DFT results

elpasolite cesium silver bismuth chloride; PBE; bulk modulus: 23 GPa
B1 sodium bromide; r2SCAN+rVV10, Reuss's bound at 300 K; bulk modulus: 21 GPa [experimental value: bulk modulus 19.9 GPa (NaCl structure, 298 K, adiabatic)]
C54-titanium disilicide; OFR2; bulk modulus: 148 GPa [experimental value: bulk modulus 148.9 GPa (single crystal, Hill average of Nakamura's measured elastic constants)]
MnB$_4$ (manganese tetraboride) [P2$_1$/c, monoclinic]; PBE0; bulk modulus: 292 GPa [experimental value: bulk modulus 254 GPa (monoclinic, Peierls-distorted, synchrotron powder X-ray diffraction in diamond anvil cell)]
TmPO$_4$ (thulium phosphate) [I4$_1$/amd, tetragonal], r2SCAN-optimized structure; RPA (remark: Reuss's bound; only a stand-in for this quantity); bulk modulus: 158 GPa [experimental value: bulk modulus 135 GPa (zircon, high-pressure powder XRD)]
cubic BTO [Pm$\bar{3}$m, cubic]; revPBE+D3; bulk modulus: 167 GPa [experimental value: bulk modulus 200 GPa (cubic perovskite)]
cubic cesium lead chloride [Pm$\bar{3}$m, cubic]; rev-vdW-DF2; bulk modulus: 24 GPa [experimental value: bulk modulus 20.5 GPa (cubic perovskite, 323 K, adiabatic, from single-crystal constants, pulse ultrasonic elastic constants)]
Be$_4$B (tetraberyllium boride) [P4/nmm, tetragonal]; PBE0; bulk modulus: 142 GPa [experimental value: bulk modulus 132 GPa (ceramic, contains BeO and BeB2 impurities and some porosity)]
Cr$_2$GaC (chromium gallium carbide) [P6$_3$/mmc, hexagonal]; RPBE; bulk modulus: 149 GPa [experimental value: bulk modulus 188 GPa (powder, synchrotron XRD in a diamond anvil cell to 50 GPa)]
hexagonal titanium diboride; r²SCAN; bulk modulus: 261 GPa [experimental value: bulk modulus 251 GPa (298 K, adiabatic)]
orthorhombic cesium lead bromide [Pnma, orthorhombic]; r2SCAN+rVV10; bulk modulus: 19 GPa [experimental value: bulk modulus 17.5 GPa (orthorhombic perovskite, 300 K, high-pressure synchrotron powder XRD)]
dwornikite (NiSO$_4$·H$_2$O); AM05; bulk modulus: 66 GPa [experimental value: bulk modulus 60 GPa (monoclinic kieserite type (alpha), high-pressure crystallography)]